At the DFT-r2SCAN level, cubic Y2NiAu (No. 225) shows a calculated band-gap energy of 0.00 eV.

At the DFT-HSE06 level, monoclinic Zr5S9Cl2 (No. 12) shows a calculated band-gap energy of 1.39 eV.

At the r2SCAN+U level, rhombohedral SrMnO3 (No. 166) shows a calculated band-gap energy of 2.38 eV. Measurements on SrMnO3 (4H hexagonal perovskite, P63/mmc) find a band gap of 2.5 eV (film, UV-Vis transmission).

At the rev-vdW-DF2 level, triclinic Ge2H3I2Cl (No. 1) shows a calculated band-gap energy of 2.24 eV.

According to DD-RSH-CAM with spin-orbit coupling, cubic KNa2Sb (No. 225) has a calculated band-gap energy of 1.64 eV. Experiment gives it a band gap of 1.0 eV (cubic, AlCu2Mn type, p-type).

At the DFT-r2SCAN level, orthorhombic Si2BON3 (No. 46) shows a calculated band-gap energy of 5.06 eV.

At the GW (G0W0 from HSE06) level, orthorhombic Li5AuAs2 (No. 51) (start: HSE06) shows a calculated band-gap energy of 0.45 eV.

At the DFT-HSE06 level, triclinic CsTlSn2Te6 (No. 1) shows a calculated band-gap energy of 0.90 eV.

At the r2SCAN+rVV10 level, Ta3WSe4S4 (R3m) shows a calculated band-gap energy of 0.00 eV.

At the GW (G0W0 from HSE06) level, orthorhombic La3NF6 (No. 44) shows a calculated band-gap energy of 5.23 eV.

According to r2SCAN+D4, monoclinic Cd(OH)2·H2O (No. 8) has a calculated band-gap energy of 3.00 eV.

At the r2SCAN+U level, VSiF6 (Fm-3m) shows a calculated band-gap energy of 3.54 eV.

According to DFT-HSE06, tetragonal AgBiW2O8 (No. 82) has a calculated band-gap energy of 4.03 eV.

According to DFT-r2SCAN, Li2CrO4 (Fd-3m) has a calculated band-gap energy of 2.54 eV.

At the DFT-HSE06 level, hexagonal SrGaSiH (No. 186) shows a calculated band-gap energy of 0.40 eV.

At the r2SCAN+U level, tetragonal Tl2ScCrF6 (No. 139) shows a calculated band-gap energy of 0.15 eV.